DFT results

HfZrSe₂Te₂ (C2/m, #12), biaxially strained by -0.8% in the (100) plane by r2SCAN+D3(BJ) -> distance from Hf to its farthest first-shell neighbor 2.865 angstrom, εzz (z normal to the (100) plane) 0.349 %
GaAlB2P4 (Pm), -0.8% biaxial strain in the (100) plane by MACE-MPA-0 (machine-learned potential) -> volume 15.8 Å³ per atom
CaO (P6₃mc, #186) by DFT (LDA) -> theoretical band gap 3.27 eV; vs experiment: CaO (rocksalt, Fm-3m): band gap 6.9 eV
VGaFe₂ (P4/mmm, #123), with the lattice vectors of VGaRu₂ by SevenNet-l3i5 (machine-learned potential) -> min. optical phonon freq. at Γ (imag. as negative) 63.48 cm⁻¹
galena (PbS) (Fm3̄m, #225), biaxially strained by -1% in the (111) plane by DFT (LDA) (remark: without LO-TO splitting) -> highest-frequency Γ mode without LO–TO splitting 89 cm⁻¹; vs experiment: unstrained PbS (Fm-3m): highest zone-centre phonon 65.04 cm⁻¹ (300 K, zone-centre TO phonon)
B2 RhAl (Pm-3m), -3% biaxial strain in the (110) plane, other dimensions held by HSE03 (remark: without LO-TO splitting) -> highest-frequency Γ mode without LO–TO splitting 347 cm⁻¹
In₂Te (R3̄m, #166) by SOGGA -> DOS near EF (about ±0.2 eV) 0.359 states/eV per atom
PtAgCu2 (P4mm), on the lattice of NiAgCu2 by WC -> DOS near EF (about ±0.2 eV) 0.338 states/eV per atom, average vF 8.129 10⁵ m/s
BAl3PSb3 (R3m) by OFR2 -> DOS near EF (about ±0.2 eV) 0.089 states/eV per atom
Zn₃Al (I4/mmm, #139) by HSEsol -> theoretical band gap 0.00 eV
SnB₂TiO₆ (R3̄, #148), +1.6% (112̄0) biaxial strain, out-of-plane dimension fixed by DFT-PBEsol -> min. optical phonon freq. at Γ (imag. as negative) -84.53 cm⁻¹, orientationally averaged electronic relative permittivity εr,∞ 5.706, n_avg (long-wavelength limit, mean over directions) 2.389
HgZn₄S₃Se₂ (R3m, #160) by PET-OMAD-S (machine-learned potential) -> min. optical phonon freq. at Γ (imag. as negative) 24.13 cm⁻¹